| crystal | symmetry | method | atomic volume [Å³/atom] | experiment |
|---|---|---|---|---|
| tetragonal KAlTe2 | I4/mcm, No. 140 | r2SCAN | 32.7 | - |
| orthorhombic K2NaGaP2 | Ibam, No. 72 | r2SCAN+rVV10 | 24.9 | volume 25.56 Å³/atom (diffraction) |
| cubic PaHfMo2 | Fm-3m, No. 225 | r2SCAN | 19.1 | - |
| orthorhombic SrICl | Pnma, No. 62 | r2SCAN+rVV10 | 30.6 | - |
| OsO2F | Imma | r2SCAN+rVV10 | 12.7 | - |
| rhombohedral BiAlTe | R-3m, No. 166 | r2SCAN+rVV10 | 34.3 | - |
| cubic double perovskite Rb2NaBiF6 | - | r2SCAN+rVV10 | 17.7 | volume 18.24 Å³/atom (diffraction) |
| tetragonal Nd2InGe2 | P4/mbm, No. 127 | r2SCAN | 24.8 | volume 24.30 Å³/atom (diffraction) |